Computed values

r2SCAN predicts that Ba9In4 (I4/m, No. 87) has a cell parameter a of 14.11 Å, a unit cell dimension c of 5.985 Å, a mass density of 4.725 g cm⁻³, an average nearest-neighbour interatomic distance of 3.602 Å and a shortest interatomic distance of 3.549 Å.

r2SCAN gives As substituting for Ge (site 2 of 7) in SnGe11 (R3) (1 in 44) a cell parameter a of 7.030 Å, a unit cell dimension c of 20.09 Å, an average bond length at the dopant site (4 nearest neighbors) of 2.534 Å and a per-atom volume change ΔV/V_0 of 0.511 %.

PBEsol predicts that a Sn substitutional on Tl in PdTl2Cl6 (Fm-3m, No. 225) (1 in 8) has a cell parameter a of 9.626 Å and a per-atom volume change ΔV/V_0 of -1.143 %.

HSE06 gives a Se substitutional on Cl (site 2 of 2) in SrTl2SnCl6 (R3, No. 146) (1 in 18) a cell parameter a of 7.818 Å, a unit cell dimension c of 19.01 Å, an average bond length at the dopant site (4 nearest neighbors) of 3.006 Å and a per-atom volume change ΔV/V_0 of -1.867 %.

r2SCAN gives In substituting for Al (site 1 of 3) in MnAl6 (Cmcm) (1 in 24) a cell parameter a of 7.515 Å, a b-axis length of 6.413 Å, a unit cell dimension c of 8.851 Å, an average bond length at the dopant site (11 nearest neighbors) of 2.827 Å and a per-atom volume change ΔV/V_0 of 1.936 %.

r2SCAN gives Hf substituting for Sr (next to 4 In and 3 Sn) in Sr2InSn (P21/m) (1 in 16) a cell parameter a of 6.556 Å, a b-axis length of 4.631 Å, a unit cell dimension c of 9.521 Å, an average bond length at the dopant site (7 nearest neighbors) of 3.230 Å and a per-atom volume change ΔV/V_0 of -3.136 %.

r2SCAN gives MgAg6Al (P4/mmm, No. 123) a cell parameter a of 5.763 Å and a unit cell dimension c of 4.106 Å.

HSE06 gives a Ge substitutional on Bi in YBiO3 (C2/c, No. 15) (1 in 8) a cell parameter a of 10.43 Å, a b-axis length of 6.266 Å, a unit cell dimension c of 10.63 Å, an average bond length at the dopant site (3 nearest neighbors) of 1.803 Å and a per-atom volume change ΔV/V_0 of -0.002 %.

r2SCAN gives SrH4N2 (Fddd, No. 70) a cell parameter a of 7.711 Å, a b-axis length of 7.713 Å and a unit cell dimension c of 11.05 Å.

r2SCAN gives Zr3CoAl3Sn2 (P-62m, No. 189) a cell parameter a of 7.020 Å, a unit cell dimension c of 3.997 Å, a mass density of 6.337 g cm⁻³, an average nearest-neighbour interatomic distance of 2.617 Å and a shortest interatomic distance of 2.542 Å.

r2SCAN gives tetragonal GeP (I4mm) a cell parameter a of 3.535 Å and a unit cell dimension c of 5.724 Å. Experiment gives it a = 3.544, c = 5.581 Å (powder, X-ray diffraction).

r2SCAN gives a Bi substitutional on Cd (site 5 of 6) in MgCd6Se3Te4 (R3m, No. 160) (1 in 18) a cell parameter a of 4.530 Å, a unit cell dimension c of 77.08 Å, an average bond length at the dopant site (4 nearest neighbors) of 3.028 Å and a per-atom volume change ΔV/V_0 of 1.544 %.

r2SCAN gives MgB4 (Pnma, No. 62) a cell parameter a of 5.487 Å, a b-axis length of 4.379 Å, a unit cell dimension c of 7.384 Å, a mass density of 2.529 g cm⁻³, an average nearest-neighbour interatomic distance of 1.834 Å and an avg. distance from Mg to its 11 NNs of 2.564 Å. In the lab, it shows a = 5.464, b = 4.428, c = 7.472 Å (diffraction, on the paper's own axes) and a density of 2.495 g/cm³ (pycnometry).

HSE06 gives BaMg2S3 (Immm) a cell parameter a of 4.092 Å, a b-axis length of 5.204 Å, a unit cell dimension c of 12.98 Å, a mass density of 3.390 g cm⁻³, an average nearest-neighbour interatomic distance of 2.617 Å and an avg. distance from S to its 2 NNs of 2.489 Å.

r2SCAN gives WRh5 (Amm2) a cell parameter a of 4.351 Å, a b-axis length of 2.735 Å and a unit cell dimension c of 14.13 Å.

PBEsol gives TaMn2B4 (Immm) a cell parameter a of 3.016 Å, a b-axis length of 3.120 Å, a unit cell dimension c of 12.77 Å, a mass density of 9.234 g cm⁻³, an average nearest-neighbour interatomic distance of 1.961 Å and a shortest interatomic distance of 1.788 Å.

HSE06 gives scheelite-type RbReO4 a cell parameter a of 5.965 Å, a unit cell dimension c of 13.29 Å, a mass density of 4.716 g cm⁻³, an average nearest-neighbour interatomic distance of 1.930 Å and a shortest interatomic distance of 1.720 Å. Experimentally, it has a = 5.803, c = 13.167 Å (scheelite) and a density of 4.99 g/cm³ (H0_4).

r2SCAN predicts that a Fe substitutional on Ir in Ir4Cu3O12 (Im-3, No. 204) (1 in 8) has a cell parameter a of 7.348 Å, an average bond length at the dopant site (6 nearest neighbors) of 1.987 Å and a per-atom volume change ΔV/V_0 of -0.495 %.

HSE06 predicts that a Se substitutional on Ge in rutile GeO2 (12.5% Se) has a cell parameter a of 4.449 Å, a unit cell dimension c of 2.898 Å, an average bond length at the dopant site (6 nearest neighbors) of 1.986 Å and a per-atom volume change ΔV/V_0 of 3.128 %.

r2SCAN predicts that a Zr substitutional on Sc in Sc2IrCu (Fm-3m, No. 225) (1 in 16) has a cell parameter a of 6.453 Å, an average bond length at the dopant site (8 nearest neighbors) of 2.781 Å and a per-atom volume change ΔV/V_0 of 0.463 %.

r2SCAN gives a Mn substitutional on Na in double perovskite Rb2NaInF6 (1 in 4) a cell parameter a of 8.675 Å, an average bond length at the dopant site (6 nearest neighbors) of 2.143 Å and a per-atom volume change ΔV/V_0 of 0.558 %.

PBEsol gives a (11-20) surface slab of ZnSnSbBi (about 9 Å thick (on the ordered crystal's own axes)) a cell parameter a of 7.757 Å, a b-axis length of 7.849 Å, an average nearest-neighbour interatomic distance of 2.725 Å and a height difference Δz between the highest and lowest atoms of 7.748 Å.

PBEsol gives a Ge substitutional on Ti in α-PbO2-type TiO2 (1 in 8) a cell parameter a of 4.519 Å, a b-axis length of 5.469 Å, a unit cell dimension c of 4.869 Å, an average bond length at the dopant site (6 nearest neighbors) of 1.916 Å and a per-atom volume change ΔV/V_0 of -1.090 %.

r2SCAN gives a Zr substitutional on Nb (site 1 of 3) in Nb3V2C2N3 (P3m1, No. 156) (1 in 12) a cell parameter a of 2.926 Å, a unit cell dimension c of 13.89 Å, an average bond length at the dopant site (6 nearest neighbors) of 2.275 Å and a per-atom volume change ΔV/V_0 of 0.767 %.